Ca5 Mg4 N6 (P21/c); HSE06; calculated minimum direct band gap 2.89 eV
Al1 Cu1 Te2 (P-4m2); r²SCAN; heat of formation -0.42 eV per atom
Ba2 F2 Pd1 S2 (Cmcm); G0W0@r2SCAN (with r2SCAN's spin-orbit coupling added); calculated minimum direct band gap (G0W0+SOC) 1.99 eV; calculated G0W0+SOC direct–fundamental gap difference 0.08 eV
Cd1 K2 Te1 (Fm-3m); r2SCAN+rVV10; net spin moment 0.00 μB per atom
Ba1 N2 Sn1 (P212121); r2SCAN+rVV10; calculated band gap 1.97 eV
La47 Mg1 N1 Ni15 (Cm); PBEsol; volume 27.8 A^3/atom
Si9C9F (P3m1); r2SCAN+rVV10; volume 10.5 A^3/atom
H3 Ru22 (P21/m); r²SCAN; heat of formation 0.07 eV per atom
In1 Sn1 Te2 (R-3m); r²SCAN; bulk modulus 44 GPa
Sn2 Ta3 W2 (I4/mmm); r²SCAN; volume 18.8 A^3/atom
Ag7 Eu1 In7 Se4 Te12 Zn1 (P1); r2SCANh; calculated band gap 0.79 eV
Ag3TaTe4 (P-43m), (100) surface; r²SCAN (remark: may be polar); E_surf 0.38 J m-2
Ba1 O6 P1 V1 (P21/c); r²SCAN; net spin moment 0.00 μB per atom
Ca3 Li1 Mn1 Mo3 O16 (P-4); r2SCAN+rVV10; theoretical density 4.03 g/cm3; E_coh 5.58 eV per atom
Ar1 Hg1 Xe34 (P-6m2); rev-vdW-DF2; volume 59.3 A^3/atom
YHf2Ta4N8 (P2/m); r²SCAN; net spin moment 0.00 μB per atom
Ir3 Li3 Pt2 Sn5 Ti5 (I-4m2); HSE06; calculated band gap 1.49 eV
Sn12V5S22 (P-1); r2SCAN+rVV10; heat of formation -0.71 eV per atom
Ga1 S3 Sr1 Y3 (100) (Pm-3m); RPBE; Ead of N using RPBE 0.16 eV
Ba1 Mg2 N2 (P-3m1); r2SCAN+rVV10; net spin moment 0.00 μB per atom
β-NaFeO2-type CdGeN2; r2SCANh; heat of formation -0.11 eV per atom
As2O5 (P41212), (201) surface; r2SCAN+rVV10; E_surf 1.00 J m-2
B2 Mo1 Os1 (P-6m2); r²SCAN; net spin moment 0.00 μB per atom
O7 P2 Si1 (P63/m), non-spin-polarized; r²SCAN; volume 11.5 A^3/atom; vs expt.: O7 P2 Si1 (P21/c): volume = 10.88 Å³/atom (diffraction)
Ru2 Sc1 W1 (Fm-3m); r²SCAN; shear modulus of elasticity 84 GPa; Young's modulus of elasticity 225 GPa
C1 La3 Te1 (110) (Pm-3m); r2SCAN+rVV10; work function 2.80 eV
Ba2Ca2LaFe5O13 (Ima2), (010) surface; r2SCAN+U; E_surf 1.23 J m-2
P6 Sn2 Sr5 (100) (Pbam); r²SCAN (remark: may be polar); E_surf 0.70 J m-2
Al3 In1 N4 (110) (Pmn21); r²SCAN; E_surf 2.15 J m-2
H2 Mg1 O4 Sn1 (Pm); HSE06; calculated minimum direct band gap 4.73 eV
TiP2O7 (P21/c); r2SCAN+rVV10; calculated band gap 3.46 eV
Pd1 Pt2 Y1 (P4/mmm); LDA; heat of formation -0.99 eV per atom